DFT results

Crystal & Space group & Case & Theory & Remark & Mean atomic volume [Å3/atom] & observed \\
\hline
B1 zinc oxide & - & ε_[001] = -0.75%, uniaxial & PET-OMat-S+D3(BJ) (machine-learned potential) & - & 9.9 & unstrained ZnO (P63mc): volume = 11.80 Å³/atom (diffraction) \\
Cl6LiRe & C2/m, no. 12 & - & rVV10 & - & 23.0 & - \\
CdSnS2 & C2/m & - & PBEsol & - & 21.7 & - \\
GaB2P3 & P3m1 & -1.6% biaxial strain in the (0001) plane & r²SCANh & - & 13.9 & - \\
F6PbPd & R-3, no. 148 & +2% biaxial strain parallel to (0001) & r²SCAN & doubtful: two programs disagree under PBEsol & 15.8 & - \\
BeHf & Cmcm, no. 63 & - & r²SCAN & - & 15.6 & - \\
AgCl4Cu3 & I-42m, no. 121 & -1.6% biaxial strain parallel to (001) & MACE-MPA-0+D3(BJ) (machine-learned potential) & - & 20.6 & - \\
F7InSc2 & Cmmm, no. 65 & - & r²SCAN+SOC & - & 14.3 & - \\
ordered AlP0.5Sb0.5 & Pmc2_1, no. 26 & -0.5% biaxial strain parallel to (001) & r²SCAN & - & 24.4 & - \\
GeMg2O6Ti & R3, no. 146 & - & AM05 & - & 10.2 & - \\
ordered Y2In0.5Al0.5 & P-6m2, no. 187 & - & r²SCAN+SOC & - & 27.6 & - \\
W2ZrTiN4 & P3m1 & - & PBEsol & - & 10.2 & - \\
rock-salt barium oxide & Fm-3m, no. 225 & - & LDA & - & 20.3 & - \\
CsF7LuSc & Amm2, no. 38 & - & SevenNet-0 (machine-learned potential) & - & 16.3 & - \\
O7Si2SnTi & C2, no. 5 & - & optB88-vdW & - & 12.1 & - \\
AsBrS & P-1, no. 2 & - & PET-OMat-S+D3(BJ) (machine-learned potential) & - & 24.9 & - \\